Calculated properties

At the DFT-PBE level, a neutral tin vacancy defect (site 3 of 4) in ZrSnC₂ (zirconium tin carbide) (P3m1) (48-atom host supercell, chemical potentials taken from the elemental phases) shows a formation energy of 4.87 eV.
At the PET-MAD-S 1.6 (machine-learned potential) level, Zr₃Ta₃Al₂C₄ (zirconium tantalum aluminum carbide) (P3̄m1) shows a shear modulus (Hill average) of 108.5 GPa, a Young's modulus (Hill average) of 264.8 GPa, an elastic constant C11 of 301.5 GPa, an elastic constant C12 of 85.33 GPa, an elastic constant C13 of 109.9 GPa and an elastic constant C33 of 213.9 GPa.
Measurements on C (Fd-3m) find a volume of 5.67 Å³/atom (diffraction). At the rev-vdW-DF2 level, C (R-3m) shows a volume of 9.0 Å³/atom.
According to DFT-r2SCAN, a neutral Ga vacancy (next to 3 As and 1 Sb) in Ga3Al3As5Sb (P3m1) (48-atom cell, from the pure elements) (remark: doubtful) has a formation energy of 2.99 eV.
According to DFT-PBE, the (001) face of MgCuO₂ (magnesium copper oxide) (I4₁/amd) (4.5 Å thick) has a surface energy of 0.62 J/m2.
According to PBE0@PBE, the (010) surface of Si2N2O (Cmc21) (11.1 Å film) has a computed smallest direct gap of 5.362 eV.
At the DFT-PBEsol level, Cd12S9Te2Se (P31m) shows an energy of mixing from Cd4S3Se and Cd4S3Te in the P3m1 structure of -0.191 meV/atom.
According to DFT (LDA), the (112̄0) face of InGa₂ScN₄ (indium gallium scandium nitride) (P3m1) (5.0 Å thick) has an ionization energy of 4.96 eV.
Measurements on bulk SiO2 (quartz, P3121) find a band gap of 9.0 eV (approximate). At the SCAN level, the (100) surface of alpha-cristobalite SiO2 (P41212) (7.5 Å film) shows a computed band gap of 6.31 eV.
At the r2SCAN+D3(BJ) level, InGa₂As₂Sb (P3m1) (remark: doubtful: it includes the strain energy of another functional's geometry) shows a formation energy of -0.25 eV/atom.
At the DFT-r2SCAN level, a neutral Bi-on-Ge antisite in a sheet of GeBi2Te4 (under +1% of biaxial strain in its plane, 28-atom cell) (remark: doubtful) shows a work function of 4.40 eV.
At the rVV10 level, Cd substituting for Sb (site 3 of 4) in Ge2Sb4SeTe7 (P1) (1 in 8) shows a substitution energy of -0.20 eV.
Experimentally, AgF2 (Pbca) has a = 5.101, b = 5.568, c = 5.831 Å (diffraction, on the paper's own axes) and a density of 5.942 g/cm³ (orthorhombic). At the PBE+D3(BJ) level, alpha-AgF₂ shows a lattice constant a of 5.258 Å, a lattice constant b of 5.679 Å, a lattice constant c of 5.805 Å, a density of 5.589 g/cm³, a mean distance to the nearest neighbour of 2.102 Å and a mean spacing of the layers of 2.902 Å.
At the WC level, FeIrCo₁₂ intermetallic (R3̄) shows a density of states within about 0.4 eV of the Fermi level of 1.260 states/eV per atom, a spin polarisation near the Fermi level of -37.60 % and a largest spin moment on one atom of 2.590 μB.
At the PET-OMat-S (machine-learned potential) level, GeSi₄ (C2/m) shows a formation energy of 0.01 eV/atom.
According to DFT (LDA), a sheet of MoOS (P4/nmm) (2 layers) has a density of states within about 0.2 eV of the Fermi level of 0.541 states/eV per atom.
At the DFT (LDA) level, PbSnSTe (R3m) shows a computed gap between filled and empty levels of 0.026 eV.
At the DFT-PBEsol level, O substituting for N (next to 4 Ga) in Ga2AlN2As (P3m1) (1 in 8) shows a density of states within about 0.4 eV of the Fermi level of 0.189 states/eV per atom.
At the DFT-PBEsol level, FeCo₃ intermetallic (C2/c) shows a formation energy of 0.03 eV/atom.
At the MACE-MPA-0 (machine-learned potential) level, a neutral antimony vacancy defect (next to 3 B and 1 Ga) in GaBSb₂ (R3m) (28-atom host supercell, chemical potentials taken from the elemental phases) shows a formation energy of 0.41 eV.
At the DFT-PBEsol level, germanium substituting for silicon (site 2 of 4) in TiPt₃Si₄ (titanium platinum silicide) (Pm) (1-in-16 replacement) shows a density of states within about 0.4 eV of the Fermi level of 0.498 states/eV per atom.
At the DFT-r2SCAN level, silver substituting for bismuth in α-LiBi (1-in-16 replacement) (remark: doubtful) shows a substitution energy of 0.38 eV.
At the vdW-DF-cx level, a GeSiO₄(001) slab (P2₁/c) (9.4 Å thick) shows an ionization energy of 7.08 eV.
In experiments on BaSn (Cmcm), the volume is 38.53 Å³/atom (diffraction). According to DFT-PBE, BaSn intermetallic (Cmcm) has a volume of 40.3 Å³/atom.